Compound & Symmetry & Method & Remark & Incompressibility [GPa] & observed \\
\hline
PbSi7C8 & P3m1 & SevenNet-l3i5 (machine-learned potential) & - & 198 & - \\
InS & Fm-3m & r²SCAN & - & 66 & - \\
RuFe & Pm$\bar{3}$m, no. 221 & PET-OMat-S (machine-learned potential) & - & 183 & - \\
LaAuTi$_{2}$O$_{6}$ & P4/mmm, no. 123 & PBE & - & 185 & - \\
ZnTe (zinc telluride) & P6$_{2}$22, no. 180 & BLYP+D3(BJ) & - & 65 & ZnTe (F-43m): bulk modulus 51 GPa \\
RuCoNiSi$_{6}$ & Imm2, no. 44 & MACE-MPA-0 (machine-learned potential) & - & 170 & - \\
ordered AlP$_{0.5}$As$_{0.5}$ & R$\bar{3}$m, no. 166 & PBEsol & - & 98 & - \\
ordered Hf$_{0.5}$Ti$_{0.5}$N & Pmmn, no. 59 & MACE-MPA-0 (machine-learned potential) & - & 274 & - \\
NaBa$_{4}$Bi$_{3}$O & I4/mcm, no. 140 & MACE-MPA-0 (machine-learned potential) & - & 24 & - \\
TiNiCuAl & P4mm, no. 99 & EAM (force field) & doubtful: it relaxed to a cell whose proportions differ from the given one's by over 8% & 83 & - \\
Zr2SnSiO8 & Pmmm & SevenNet-0 (machine-learned potential) & - & 210 & - \\
Sr$_{2}$TiMnO$_{6}$ & Fm$\bar{3}$m, no. 225 & PBEsol & not the ground state & 189 & - \\
PdCoNi & P$\bar{6}$m2, no. 187 & EAM (force field) & - & 154 & - \\
CsCl-type MgAu & - & PET-MAD-S 1.6 (machine-learned potential) & - & 76 & - \\
ordered Ga$_{0.5}$Al$_{0.5}$P & R3m, no. 160 & SevenNet-0 (machine-learned potential) & - & 78 & - \\
kyanite (Al$_{2}$SiO$_{5}$) & - & PBEsol & - & 179 & bulk modulus 184 GPa (kyanite, 300 K) \\